DFT results

PET-OMat-S (machine-learned potential) gives tetragonal Nb₄Ta₃ [I4/mmm, no. 139] ((110) plane strained biaxially by -0.75%) (remark: without LO-TO splitting) an ω_max(Γ) of 195 cm^-1.
PBEsol predicts that tetragonal ZnMgO₂ [P4/mmm, no. 123] has a volume per atom of 9.5 Å³/atom.
LDA predicts that monoclinic InAgMgSe₃ [Cm, no. 8] has a calculated bandgap energy of 0.00 eV.
RS-DDH+SOC gives monoclinic Al₂TeS₄ [C2/m, no. 12] a calculated bandgap energy of 2.68 eV.
PBEsol predicts that NiAs-type MgTe [P63/mmc] has an energy relative to zinc blende of -21.34 meV/atom.
SevenNet-0 (machine-learned potential) gives cubic AgTi [Pm3̄m, no. 221] a volume per atom of 17.8 Å³/atom. In experiments on AgTi (P4/mmm), the volume is 17.17 Å³/atom (diffraction).
HSE06 predicts that rhombohedral ZnPb₃STe₃ [R3m, no. 160] (remark: doubtful: the cell may not be fully relaxed) has a volume per atom of 29.6 Å³/atom.
PBEsol predicts that monoclinic PtZrHf₂S₈ [C2/m, no. 12] has a bulk modulus of 43 GPa.